HSE06 run on Cs3RbCl4 [Cmmm] finished: computed band gap = 6.19 eV
r2SCAN run on KH2PO4 [Cc] finished: computed band gap = 6.07 eV; vs measured: KH2PO4 (tetragonal paraelectric, I-42d): band gap 7.6 eV
HSE06 run on Ca2TiIrO6 (calcium titanium iridium oxide) [No. 14] finished: computed band gap = 1.03 eV
HSE06 run on Ac2HgO4 (actinium mercury oxide) [No. 12] finished: computed band gap = 3.54 eV
HSE06 run on C8H24N6NiO4 [No. 2] finished: computed band gap = 3.63 eV
HSE06 run on C17H13ClO6 [No. 2] finished: computed band gap = 4.94 eV
HSE06 run on C30H22Cl6N6Pd [P-1] finished: computed band gap = 2.42 eV
HSE06 run on MoO2F2 [No. 63] finished: computed band gap = 4.36 eV
HSE06 run on NiPd2Pt5 intermetallic [No. 139] finished: computed band gap = 0.00 eV
HSE06 run on CuRuBr6 [C2/m] finished: computed band gap = 1.44 eV
HSE06 run on SnB2S4 [No. 66] finished: computed band gap = 2.37 eV
r2SCAN run on LaScAl2 intermetallic [No. 123] finished: computed band gap = 0.00 eV
HSE06 run on NbBaTeO6 [No. 163] finished: computed band gap = 0.00 eV
HSE06 run on ErBi intermetallic [No. 225] (remark: 4f levels left out) finished: computed band gap = 0.00 eV
GW (G0W0@r2SCAN) run on Ta3N5 (tantalum nitride) [No. 63] finished: computed band gap = 2.19 eV
HSE06 run on Co3Te8 (cobalt telluride) [No. 148] finished: computed band gap = 0.00 eV